DFT results

SiGe (R-3m) (on the lattice of SiSn) was studied in DFT-PBEsol, where its single-crystal elastic constant C44 equals 36.57 GPa.
Hg6SSe4Te (P3m1) (on the lattice of Cd6SSe4Te) was studied in DFT-PBE (remark: doubtful), where its single-crystal elastic constant C44 equals 10.50 GPa, its polycrystalline Poisson's ratio ν (Hill average) equals 0.394, its v<sub>L</sub> (polycrystal) equals 2.839 km/s, its polycrystalline transverse sound velocity equals 1.188 km/s and its Debye temperature (elastic) equals 128.5 K.
MgAg (Pm-3m) (on the lattice of YAg) was studied in DFT-r2SCAN, where its single-crystal elastic constant C44 equals 20.17 GPa, its v<sub>L</sub> (polycrystal) equals 2.452 km/s and its Debye temperature (elastic) equals 180.8 K.
trigonal Cd<sub>7</sub>ZnSe<sub>8</sub> (cadmium zinc selenide) (P3m1, trigonal) was studied in PET-OMat-S (machine-learned potential), where its single-crystal elastic constant C44 equals 14.37 GPa, its polycrystalline Poisson's ratio ν (Hill average) equals 0.344, its v<sub>L</sub> (polycrystal) equals 3.554 km/s, its polycrystalline transverse sound velocity equals 1.736 km/s and its Debye temperature (elastic) equals 188.7 K.
Within PET-OMAD-S (machine-learned potential), Zr4AlSn (P-6m2) is found to have a single-crystal elastic constant C44 of 45.93 GPa, a polycrystalline Poisson's ratio ν (Hill average) of 0.292, a v<sub>L</sub> (polycrystal) of 5.031 km/s, a polycrystalline transverse sound velocity of 2.727 km/s and a Debye temperature (elastic) of 329.9 K.
Zr3Si3N8 (R3) was studied in MACE-MPA-0+D3(BJ) (machine-learned potential), where its single-crystal elastic constant C44 equals 59.16 GPa, its polycrystalline Poisson's ratio ν (Hill average) equals 0.292, its v<sub>L</sub> (polycrystal) equals 7.051 km/s, its polycrystalline transverse sound velocity equals 3.823 km/s and its Debye temperature (elastic) equals 561.6 K.
Within SevenNet-l3i5 (machine-learned potential), rhombohedral In<sub>2</sub>Ga<sub>3</sub>N<sub>5</sub> (indium gallium nitride) (R3m, rhombohedral) is found to have a single-crystal elastic constant C44 of 54.16 GPa.
Within SevenNet-0+D3(BJ) (machine-learned potential), SrZrO2I2 (P4mm) is found to have a single-crystal elastic constant C44 of 13.42 GPa and a polycrystalline Poisson's ratio ν (Hill average) of 0.247.
Within DFT-r2SCAN, cubic cuprous oxide (Pn-3m, cubic) is found to have a single-crystal elastic constant C44 of 4.62 GPa, a polycrystalline Poisson's ratio ν (Hill average) of 0.476, a v<sub>L</sub> (polycrystal) of 4.662 km/s, a polycrystalline transverse sound velocity of 0.988 km/s and a Debye temperature (elastic) of 143.4 K. When Cu2O (Pn-3m) is measured, the C44 is 12.1 GPa (pulse-echo), the Poisson's ratio is 0.453 (Cu2O type, 293 K, Hill average from single-crystal elastic constants, ultrasonic pulse), the longitudinal speed of sound is 4.5 km/s (single crystal) and the Debye temperature is 182 K (298 K, from Debye-Waller factor, using heavy-atom mass only, X-ray diffraction).
Within MACE-MPA-0 (machine-learned potential), trigonal Ag<sub>3</sub>BrI<sub>2</sub> (P-3m1, trigonal) is found to have a single-crystal elastic constant C44 of 8.26 GPa, a polycrystalline Poisson's ratio ν (Hill average) of 0.389, a v<sub>L</sub> (polycrystal) of 2.697 km/s, a polycrystalline transverse sound velocity of 1.150 km/s and a Debye temperature (elastic) of 127.7 K.
Within SevenNet-0 (machine-learned potential), rhombohedral barium hexafluoroplumbate (R-3m, rhombohedral) is found to have a single-crystal elastic constant C44 of 11.52 GPa, a polycrystalline Poisson's ratio ν (Hill average) of 0.374, a v<sub>L</sub> (polycrystal) of 3.268 km/s, a polycrystalline transverse sound velocity of 1.467 km/s and a Debye temperature (elastic) of 192.9 K.
alpha-titanium (P6<sub>3</sub>/mmc, hexagonal) was studied in CHGNet 0.3.0 (machine-learned potential), where its single-crystal elastic constant C44 equals 8.19 GPa, its polycrystalline Poisson's ratio ν (Hill average) equals 0.446, its v<sub>L</sub> (polycrystal) equals 4.540 km/s, its polycrystalline transverse sound velocity equals 1.417 km/s and its Debye temperature (elastic) equals 185.3 K. Experiment gives it a C44 of 46.5 GPa (α (hcp), single crystal, 298 K), a Poisson's ratio of 0.32 (α hcp), a longitudinal speed of sound of 6130 m/s (293 K), a transverse speed of sound of 3.125 km/s (polycrystal, 295 K) and a Debye temperature of 420 K (low-temperature value).
Within MACE-MPA-0 (machine-learned potential), tetragonal PbAl<sub>2</sub>HfO<sub>6</sub> (lead aluminum hafnium oxide) (P4/mmm, tetragonal) is found to have a single-crystal elastic constant C44 of 116.8 GPa, a polycrystalline Poisson's ratio ν (Hill average) of 0.249, a v<sub>L</sub> (polycrystal) of 6.022 km/s, a polycrystalline transverse sound velocity of 3.482 km/s and a Debye temperature (elastic) of 524.9 K.
Within DFT-PBE, tetragonal niobium arsenide (I4<sub>1</sub>md, tetragonal) (remark: doubtful) is found to have a single-crystal elastic constant C44 of 61.23 GPa, a polycrystalline Poisson's ratio ν (Hill average) of 0.302, a v<sub>L</sub> (polycrystal) of 5.745 km/s, a polycrystalline transverse sound velocity of 3.062 km/s and a Debye temperature (elastic) of 390.5 K. Experiment gives it a Debye temperature of 450 K (Weyl semimetal phase, single crystal, calorimetric, thermal relaxation calorimetry).
cubic PtIrSi (platinum iridium silicide) (F-43m, cubic) was studied in PET-OMat-S (machine-learned potential), where its single-crystal elastic constant C44 equals 50.17 GPa, its polycrystalline Poisson's ratio ν (Hill average) equals 0.333, its v<sub>L</sub> (polycrystal) equals 4.727 km/s, its polycrystalline transverse sound velocity equals 2.367 km/s and its Debye temperature (elastic) equals 318.5 K.
Zn2SnSiO6 (R3) was studied in rigid-ion Morse (force field), where its single-crystal elastic constant C44 equals 41.56 GPa, its polycrystalline Poisson's ratio ν (Hill average) equals 0.313, its v<sub>L</sub> (polycrystal) equals 6.382 km/s, its polycrystalline transverse sound velocity equals 3.327 km/s and its Debye temperature (elastic) equals 512.3 K.